DFT results

LDA run on Al6 Fe1 Ga2 (P-62m, #189), parallel spins finished: computed bandgap = 0.00 eV
HSEsol run on Na2Mg2AsP (P-4m2), on the lattice of Na2Cd2AsP finished: computed minimum direct energy gap = 1.797 eV
PBEsol run on ScRh4Al3 (R-3m) (remark: without LO-TO splitting) finished: ω_max(Γ) = 334 cm^-1
PBEsol+SOC run on Ga1 S4 V2 (Fd-3m, #227) (remark: not the ground state; doubtful: the average over energy may be far from the value at the Fermi level itself, and can even change the other way) finished: density of states N(E) averaged over approximately E_F ± 0.4 eV = 0.695 states/eV per atom
r2SCAN+rVV10+SOC run on AgC5N6H3 (P21/c, #14), +1.2% uniaxial strain parallel to [001] finished: cell volume per atom = 10.2 A^3/atom [observed: unstrained AgC5N6H3 (P21/c): volume 10.72 Å³/atom (273 K, diffraction)]
r2SCAN+rVV10 run on Hg2 Pb1 S2 Se1 (C2, #5) finished: cell volume per atom = 26.0 A^3/atom
r²SCAN run on Ta2O5 (Pnma), on the lattice of V2O5 (remark: doubtful: the result may have an error that comes from the set-up or the analysis) finished: mean first-shell distance at the Ta site = 1.902 Å
HSE12s run on Cs3 F1 O4 Se1 (I4/mcm, #140) finished: computed bandgap = 6.56 eV